Computed values

With AM05, we obtain for Al1 K1 O4 Si1 (space group P31c, trigonal) (-1% biaxial strain parallel to (0001)) a volume of 14.4 Å^3/atom. In experiments on unstrained Al1 K1 O4 Si1 (P31c), the volume is 14.32 Å³/atom (diffraction).

With GW (G0W0@PBE), we obtain for ordered W0.5Mo0.5O2 (space group P-6m2, hexagonal) a theoretical band gap of 1.01 eV.

With PBEsol+D3(BJ), we obtain for K1 La1 O2 (space group R-3m, rhombohedral) a me* of 0.79 m_e.

With PBE, we obtain for Fe7 Pd6 Pt1 (space group P4/mmm, tetragonal) an average DOS within approximately ±0.4 eV of the Fermi level of 0.713 states/eV per atom, a spin polarisation near the Fermi level of -56.66 % and a largest local magnetic moment (spin contribution) of 2.957 μ_B.

With r2SCAN, we obtain for double perovskite Rb2AgSbBr6 a theoretical density of 4.199 g cm⁻³, a mean NN distance of 3.022 angstrom, an a of 11.16 angstrom and a ⟨dNN⟩ (Rb site, 12-fold coordination) of 3.948 angstrom.

With WC, we obtain for Er1 Ga3 (space group Pm-3m, cubic) an average DOS within approximately ±0.2 eV of the Fermi level of 2.183 states/eV per atom, an average Fermi velocity of 1.470 10⁵ m/s, a spin polarisation near the Fermi level of -83.38 % and a largest local magnetic moment (spin contribution) of 2.510 μ_B.

With LDA, we obtain for Al1 O3 Sc1 (space group P3m1, trigonal) (remark: doubtful) a direction-averaged hole mass mh (harmonic mean) of 9.238 m_e.

With PBE, we obtain for rutile niobium dioxide a volume of 12.0 Å^3/atom. In experiments on NbO2 (I41/a), the volume is 11.72 Å³/atom (diffraction).

With PBE, we obtain for Re1 Ru2 Si1 (space group Fm-3m, cubic) (constrained to the CrRu2Si lattice) a total magnetic moment per atom of 0.27 μ_B/atom.

Calculations on ReSSe (space group P63mc) with PBE+D3(BJ) yield a theoretical density of 9.238 g cm⁻³, a mean NN distance of 2.435 angstrom, an a of 3.130 angstrom, a lattice parameter c of 12.59 angstrom and a ⟨dNN⟩ (Re site, 6-fold coordination) of 2.471 angstrom.

Calculations on Al3 As2 Sb1 (space group I-4m2, tetragonal) with PBEsol (remark: doubtful) yield a me* of 0.33 m_e.

Calculations on AlB7P8 (space group Pmm2) (at 4 GPa) with rev-vdW-DF2 yield a volume of 15.2 Å^3/atom.